compound	symmetry	system	measured	method	remark	result
barium yttrium niobate	P4/mmm	P4/mmm site ordering, fraction of unlike pairs = 67%	Ba2YNbO6 (Fm-3m): band gap 3.8 eV (powder, diffuse reflectance)	WC	-	theoretical VBM–CBM gap 2.21 eV
Ag-Al compound Ag₃Al₄	Amm2	-	-	MS2	-	theoretical VBM–CBM gap 0.00 eV
In5AlSbPAs4	Pm	-	-	PET-OMat-S (machine-learned potential)	-	bulk modulus B0 49 GPa
SiGe	P2₁/m	(001) in-plane biaxial strain of -2%	-	Tersoff (force field)	-	strain energy per atom 10.51 meV per atom; avg. in-plane stress (+ = tension) -4.066 GPa
BaPb	Cmcm	-	-	AM05	-	average volume per atom 40.5 Å3/atom
Ba2YTaO6	Fm-3m	-	band gap 4.6 eV (powder, diffuse reflectance)	HSE06@PBE	-	theoretical direct band gap 5.175 eV
GaInO₃ (gallium indium oxide)	R3c	-	GaInO3 (P63/mmc): volume 11.42 Å³/atom (diffraction)	DFT-PBE	-	average volume per atom 11.5 Å3/atom
Mn2SSe	R-3m	spins alternating (10-10) planes	-	DFT (r2SCAN)	-	maximum local spin moment 4.353 Bohr magnetons
SnGe₂SiO₈	C2/m	(001) in-plane biaxial strain of -1.5%	-	rigid-ion Morse (force field)	-	strain energy per atom 6.926 meV per atom; avg. in-plane stress (+ = tension) -7.724 GPa
CaCuS₂ (calcium copper sulfide)	P4/mmm	-	-	WC	doubtful	mean density of states in a window of roughly ±0.2 eV centred on EF 0.298 states/eV per atom; Fermi-surface average of vF 6.316 10⁵ m/s
BaSrZr₂O₆ (barium strontium zirconium oxide)	Fm-3m	-	-	MACE-MPA-0 (machine-learned potential)	-	bulk modulus B0 153 GPa
lonsdaleite (C)	P63/mmc	-	C (diamond, Fd-3m): bulk modulus 443 GPa (polycrystal, CVD diamond)	DFT-PBEsol	-	bulk modulus B0 451 GPa
MoSiC₂	P3m1	(0001) in-plane biaxial strain of +2.4%	-	DFT-PBE	-	minimum optical phonon frequency ω_min at the Γ point (imaginary modes negative) 163.3 cm⁻¹
Cu-Co-Al compound CuCoAl₂	P4/mmm	-	-	DFT-PBEsol	-	formation enthalpy -0.41 eV per atom
SbSe2	C2/c	-	-	DFT-PBEsol	-	crystallographic density Dx 5.608 g/cm3; ⟨dNN⟩ 2.698 angstrom; unit-cell parameter a 15.82 angstrom; unit-cell edge length b 5.532 angstrom; cell length c 7.568 angstrom; β (conventional cell) 90.30 °
ScFeCl₆ (scandium iron chloride)	-	freestanding sheet, in-plane εxx = εyy = +1%	-	rSCAN	-	ionisation energy 8.03 eV
CuAu-I ordered GaInAs2	P-4m2	-	-	DFT (r2SCAN)	-	average volume per atom 25.5 Å3/atom
Pd3As	I-4	+1% biaxial strain in the (001) plane	unstrained Pd3As (DO_e, I-4): a = 9.986, c = 4.83 Å; unstrained Pd3As (tetragonal, I-4): density 10.88 g/cm³ (synthetic)	DFT (r2SCAN)	-	unit-cell parameter a 10.17 angstrom; cell length c 4.775 angstrom; crystallographic density Dx 10.59 g/cm3; ⟨dNN⟩ 2.498 angstrom; shortest As–neighbor distance in the first coordination shell 2.481 angstrom; longest center-to-vertex distance in the As coordination polyhedron 2.727 angstrom
Pb₂CdSe₃ (lead cadmium selenide)	Immm	-	-	DFT-PBE	doubtful: the gap is so narrow that the bands may be inverted	hole effective mass (harmonic mean over directions) 0.237 m_e
TaNbN₂ (tantalum niobium nitride)	C2/m	external pressure of 1.5 GPa	-	DFT-PBEsol	-	mean density of states in a window of roughly ±0.2 eV centred on EF 0.322 states/eV per atom
WSiO₄	P-42₁m	-	-	CHGNet 0.3.0 (machine-learned potential)	-	G_VRH 78.75 GPa; polycrystalline Young's modulus (Hill) 211.5 GPa; c11 269.8 GPa; c12 197.9 GPa; c13 165.3 GPa; c33 452.1 GPa
AgInMo2O8	I-4	at 10 GPa	-	DFT-PBE	-	volume change -8.664 %
rock-salt TiN	Fm-3m	-	-	DFT (r2SCAN)	-	mean density of states in a window of roughly ±0.2 eV centred on EF 0.411 states/eV per atom; Fermi-surface average of vF 7.253 10⁵ m/s
tetragonal SrTiO3	I4/mcm	+2% uniaxial strain along [001]	unstrained SrTiO3 (I4/mcm): volume 11.84 Å³/atom (diffraction)	rigid-ion Morse (force field)	doubtful	average volume per atom 12.2 Å3/atom